DFT results

Ta1 V4 W1 in F-43m, no. 216 by r²SCAN+SOC => near-Fermi-level density of states (DOS, window half-width ≈ 0.2 eV) 0.349 states/eV per atom
Cd1 Se1 Te3 Zn3 in R3m, no. 160, at 4 GPa by WC => atomic volume 26.8 Å³/atom
Al1 K1 Si1 in P6_3/mmc, no. 194 by revPBE0 => theoretical band gap 1.67 eV
Cd1 Ge1 K2 S4 in C2, no. 5 by SG4 => hole effective mass (harmonic mean over directions) 0.988 m_0
NiCu7 in Fm-3m, on the lattice of PdCu7 by PBEsol => magnetic moment 0.00 μB per atom
Al1 In1 N2 in R3m, no. 160, -1.6% biaxial strain in the (10-10) plane by PET-OMat-S (machine-learned potential) => atomic volume 13.0 Å³/atom
Cr2 Pt1 in Fd-3m, no. 227 by optPBE-vdW (remark: without LO-TO splitting) => highest phonon wavenumber at q = 0 (without LO–TO splitting) 272 cm⁻¹
Pt1 S1 in P4_2/m, no. 84, -1.5% biaxial strain in the (001) plane by HSE06 => atomic volume 16.8 Å³/atom; vs measured: unstrained Pt1 S1 (P42/mmc): volume = 18.36 Å³/atom (diffraction)
Lu1 P2 Ti2 Zr1 in I4mm, no. 107 by HSE12s => near-Fermi-level density of states (DOS, window half-width ≈ 0.2 eV) 0.505 states/eV per atom
MgSnPSb in I212121 by r2SCAN => hole effective mass (harmonic mean over directions) 0.229 m_0, Voigt–Reuss–Hill shear modulus 23.28 GPa, E_VRH 60.30 GPa, Poisson's ratio (Hill) 0.295, vL (polycrystal) 4.379 km/s
As1 Ba1 Ge1 Rh2 in I4mm, no. 107, +3% biaxial strain in the (001) plane by vdW-DF2 => atomic volume 24.4 Å³/atom
B3 C1 Mo6 in Amm2, no. 38 by PBEsol => ΔEf -0.25 eV per atom
Nb1 Ru1 in P4/nmm, no. 129 by HSE06 => atomic volume 15.8 Å³/atom; vs measured: Nb1 Ru1 (P4/mmm): volume = 15.21 Å³/atom (diffraction)
Cu2 Ni1 Zn1 in P4/mmm, no. 123 by LAK => near-Fermi-level density of states (DOS, window half-width ≈ 0.2 eV) 0.266 states/eV per atom
Hf1 Pt1 Se6 Zr1 in Cm, no. 8 by rVV10 => atomic volume 24.7 Å³/atom
Ag1 Au1 In3 Sn1 in Pmm2, no. 25, at 1.5 GPa by HSE06 (remark: without LO-TO splitting) => highest phonon wavenumber at q = 0 (without LO–TO splitting) 153 cm⁻¹
BaSeSO6 in R3 by PET-OMAD-S+D3(BJ) (machine-learned potential) => lowest Γ-point phonon frequency excluding acoustic modes (imaginary reported as negative) 34.74 cm⁻¹
Si1 W1 in P2_13, no. 198 by r2SCAN => mass per unit volume 12.26 g/cm^3, average nearest-neighbor distance 2.433 angstrom, unit cell dimension a 4.861 angstrom, W-site bond length averaged over the 13 nearest neighbours 2.781 angstrom
InGa5Sb6 in P3m1 by M06-HF => theoretical band gap 4.96 eV
Mo4 Nb3 Ta1 in Pmm2, no. 25 by PET-OMAD-S (machine-learned potential) => Voigt–Reuss–Hill shear modulus 65.16 GPa, E_VRH 177.2 GPa, Poisson's ratio (Hill) 0.360, vL (polycrystal) 5.321 km/s, S-wave velocity of the polycrystalline material 2.490 km/s, Debye temperature (elastic) 326.8 K
Li1 N1 O1 Zr1 in P-6m2, no. 187 by r2SCAN => ΔEf -2.33 eV per atom
As1 Ca4 O1 Sb1 in I4mm, no. 107, +1.6% biaxial strain in the (100) plane, other dimensions held by MACE-MPA-0 (machine-learned potential) => E_strain 4.251 meV per atom, average in-plane stress (tensile positive) 1.672 GPa
Al7 As2 Sb5 in R3m, no. 160 by rVV10 => electron effective mass 0.09 m_0
F6 Ge4 S1 in R3, no. 146, at 1.5 GPa by r²SCAN+rVV10 => theoretical band gap 3.18 eV
Hf3 S5 Se1 in R3, no. 146 by HSE06+D3(BJ) => ΔEf -1.82 eV per atom
Mg1 Zn1 Zr1 in P4/nmm, no. 129 by PBEsol => lowest Γ-point phonon frequency excluding acoustic modes (imaginary reported as negative) 70.22 cm⁻¹
ZrRuGa in Imma by r²SCAN-L => near-Fermi-level density of states (DOS, window half-width ≈ 0.2 eV) 0.998 states/eV per atom
As7 Mg4 Sb1 in P1, no. 1 by PBEsol => K0 43 GPa
Co1 Ni2 Pt1 Ti2 Zn2 in C222, no. 21 by optPBE-vdW => near-Fermi-level density of states (DOS, window half-width ≈ 0.4 eV) 0.566 states/eV per atom, mixing enthalpy with respect to I-4m2 TiPtNiZn and I-4m2 TiCoNiZn 12.34 meV per atom
SiC in Amm2 by GFN1-xTB (tight binding) (remark: without LO-TO splitting) => highest phonon wavenumber at q = 0 (without LO–TO splitting) 732 cm⁻¹; vs measured: SiC (3-layer polytype, F-43m): highest zone-centre phonon = 795 cm⁻¹ (Raman)
Mg1 Mn1 Pt2 in Pmmm, no. 47, +0.75% uniaxial strain along [110] by r2SCAN => longest Mg bond length in the first coordination shell 2.959 angstrom, average transverse strain -0.253 %
Cr1 S2 in Pa-3, no. 205 by LDA => magnetic moment 0.69 μB per atom